Computed values

[PET-OMAD-S (machine-learned potential)] Ba3Mo2O7 [I4/mmm]: mean atomic volume = 14 A^3/atom
[DFT (PBEsol)] AgInSSe [Cc]: mean atomic volume = 25 A^3/atom
[EAM (force field)] Al2Cu [P4/mmm]: mean atomic volume = 17 A^3/atom; vs lab value: Al2Cu (I4/mcm): volume 14.96 Å³/atom (diffraction)
[DFT (PBE)] ordered PtGe0.5Si0.5 [Pmc2_1]: mean atomic volume = 16 A^3/atom